Compound  Symmetry  System  observed  Functional  Remark  Result
intermetallic WRh$_3$  P6$_3$/mmc  biaxially strained by +1% in the (0001) plane  -  PW91  -  density of states within about 0.4 eV of the Fermi level 0.735 states/eV per atom
Mg$_4$CdCuO$_6$ (magnesium cadmium copper oxide)  P2/m  nitrogen substituting for oxygen (N$_\text{O}$) (site 1 of 4), 4.17% N-doped  -  LDA  -  largest spin moment on one atom 0.655 μB
CaCdBi4O12  Pm  -  -  PBEsol  -  formation energy -1.07 eV per atom
GeSi2N4  Cc  neutral N-on-Ge antisite, 28-atom cell, from the pure elements  -  PBE+D2  doubtful: it includes the strain energy of another functional's geometry  formation energy 7.04 eV
RuCo$_2$NiSi$_8$ (ruthenium cobalt nickel silicide)  P4/mmm  zinc substituting for cobalt (Zn$_\text{Co}$), 1 of 4 replaced  -  SevenNet-l3i5 (machine-learned potential)  -  substitution energy 2.14 eV
vanadium diselenide (VSe$_2$)  P-3m1  freestanding sheet, 1-layer  VSe2 (P-3m1): work function = 5 eV (film, 1 layer, 300 K, synchrotron photoemission)  LDA  not the ground state  work function 5.29 eV
(1 0 0) Ni$_4$As$_3$Bi surface  Imm2  3.7 Å slab  -  r2SCAN  -  density of states within about 0.2 eV of the Fermi level 0.475 states/eV per atom
K$_3$NaH$_4$ (potassium sodium hydride)  Pm-3m  -  -  PBEsol+D3  -  bulk modulus 16 GPa
Pt$_3$PdSi$_4$ (platinum palladium silicide)  Pm  gold substituting for platinum (Au$_\text{Pt}$) (site 2 of 3), 1 of 12 replaced  -  PBEsol  -  density of states within about 0.4 eV of the Fermi level 0.267 states/eV per atom
(11-20) lithium niobate-type zinc metagermanate surface  -  7.5 Å slab  -  PBEsol  -  ionization energy 6.91 eV
AuCuFe2Bi2  P-4m2  (001) surface, 15.2 Å film  -  PBE  -  density of states within about 0.2 eV of the Fermi level 1.000 states/eV per atom; spin polarisation near the Fermi level -50.70 %; largest spin moment on one atom 2.683 μB
Mg$_4$CdZnO$_6$ (magnesium cadmium zinc oxide)  P-3m1  lithium substituting for zinc (Li$_\text{Zn}$), 1 of 4 replaced  -  PBEsol  -  lattice constant a 3.033 Å; lattice constant c 15.00 Å; mean distance from the doped site to its 6 nearest neighbours 2.167 Å; change in volume per atom -0.556 %
(1 1 0) intermetallic HfPdAl surface  F-43m  8.7 Å slab  -  LDA  -  theoretical band gap 0.00 eV
KO$_3$Cl phase II  R3m  -  KO3Cl (P21/m): band gap = 8.0 eV (reflection and photoemission yield spectra)  HSE06@PBE  -  theoretical smallest direct gap 6.725 eV
magnesium silicon phosphide (MgSiP$_2$)  Pna2$_1$  (0 1 0) facet, 4.0 Å slab  -  PBE  -  electron affinity 4.23 eV
TiMoN$_2$ (titanium molybdenum nitride)  P-6m2  -  -  PBEsol  without LO-TO splitting  highest zone-center phonon 605 cm⁻¹
In$_3$GaN$_2$As$_2$  Pm  -  -  PBEsol  -  density 6.209 g/cm³; mean distance to the nearest neighbour 2.229 Å; lattice constant a 6.330 Å; lattice constant b 3.741 Å; lattice constant c 6.687 Å; β of the conventional cell 90.94 °
Rh2CdPb3  Fmm2  (110) surface, 10.0 Å film  -  PBEsol  -  theoretical band gap 0.00 eV
RbGaF$_4$ (rubidium gallium fluoride)  I-4m2  (1 0 0) facet, 7.4 Å slab  -  HSE06@PBE  -  electron affinity 3.05 eV
ZrNbN$_2$ (zirconium niobium nitride)  P-6m2  -  -  PBE  -  density of states within about 0.4 eV of the Fermi level 0.382 states/eV per atom
K$_2$CaC$_2$O$_6$  C2/m  neutral oxygen vacancy (V$_\text{O}$), 33-atom supercell, referenced to the pure elements  -  MACE-MPA-0+D3(BJ) (machine-learned potential)  -  formation energy 5.38 eV
(1 1 0) intermetallic CoFe surface  Pm-3m  11.6 Å slab  -  EAM (force field)  -  surface energy 1.75 J/m²
TiNiSi4  R-3m  (11-20) surface, 3.6 Å film  -  PBEsol  -  mean distance to the nearest neighbour 2.300 Å; distance between the film's outermost nuclei 2.116 Å; shortest distance between two atoms 2.236 Å
In4P3As  P1  Cd substituting for In (site 1 of 4), 1 in 16  -  PBEsol  doubtful  substitution energy 0.83 eV